Simulation summary

- C3 Ge2 Mo1 (P3m1): DFT-HSE06 (remark: without LO-TO splitting) highest optical phonon frequency at Γ 738 cm⁻¹
- wurtzite InSb, -0.75% uniaxial strain along [0001]: PET-OMat-S (machine-learned potential) lowest ω_opt(Γ) (< 0 if imaginary) 29.79 cm⁻¹
- Mg3PdAl3Ge2 (P-62m): revTPSS volume 17.3 Å³/atom
- Br2 Ca1 (Fm3̄m): r2SCAN+D3(BJ)-ATM calculated E_gap 4.32 eV
- Br6 Ni1 Pt1 (R3̄): TASK (remark: not the ground state) me* 1.36 m_e
- In1 S1 (Pnnm): vdW-DF2 calculated Eg^dir 1.288 eV; vs expt.: smallest direct gap = 2.58 eV (orthorhombic, single crystal, 10 K, optical absorption)
- Ag2 Al1 Ga1 S4 (I4̄): DD-RSH-CAM calculated E_gap 3.32 eV
- Co3 Nb1 Ti4 (P4/mmm): DFT-PBEsol incompressibility 149 GPa
- Nb1 O8 P2 Pb1 (C2/m): DFT-PBEsol incompressibility 69 GPa
- Ba1 Pt1 Sn3 (I4mm), on the lattice of BaPtGe3: DFT-r2SCAN nearest-neighbor distance averaged over all atoms 2.673 Å, avg. 1NN shell distance (Sn site) 2.692 Å
- Mo5 W1 (C2/m): WC calculated E_gap 0.00 eV
- Ga1 Hg1 I4 (P1̄): r2SCAN+D3(BJ) lowest ω_opt(Γ) (< 0 if imaginary) 14.33 cm⁻¹
- Al1 Hf2 Ni1 (Pmm2): DFT-HSE06 (remark: without LO-TO splitting) highest optical phonon frequency at Γ 338 cm⁻¹
- La2Co2GeSi (P4mm): DFT-PBEsol incompressibility 65 GPa
- Hg2 Se1 Te2 Zn1 (I4̄m2): DFT-r2SCAN (remark: without LO-TO splitting) highest optical phonon frequency at Γ 178 cm⁻¹
- Al8 Ni1 Sc2 (P4/mmm): DFT-HSE06 volume 16.5 Å³/atom
- Au2 Zn1 (Cmc2₁): DFT-PBEsol enthalpy of formation -0.14 eV/atom
- B1 Ga2 P3 (P3m1), -1.5% biaxial strain in the (0001) plane: LMBJ calculated Eg^dir 1.696 eV
- Au1 Ba2 Co1 N1 (P4/mmm), at 3 GPa: DFT-r2SCAN a 5.653 Å, unit-cell parameter c 3.504 Å, D_calc 8.073 g/cm^3, nearest-neighbor distance averaged over all atoms 2.497 Å, shortest Co nearest-neighbour distance 1.752 Å, d_max from Co to its first coordination shell 1.752 Å
- Bi1 Li2 Te4 Y1 (P2/m): DFT-r2SCAN calculated Eg^dir 1.817 eV
- CsPb2F5 (I4/mmm), +0.8% uniaxial strain along [100]: PET-MAD-S 1.6+D3(BJ) (machine-learned potential) volume 19.1 Å³/atom
- Ge1 I1 K1 O6 (P312), +2.4% uniaxial strain along [1-100]: optB86b-vdW calculated Eg^dir 2.439 eV
- Nb5 W1 (C2/m), on the lattice of WMo5: PET-OMat-S (machine-learned potential) lowest ω_opt(Γ) (< 0 if imaginary) 145.6 cm⁻¹
- N2 Si1 Zn1 (I4̄2d): BEEF-vdW incompressibility 193 GPa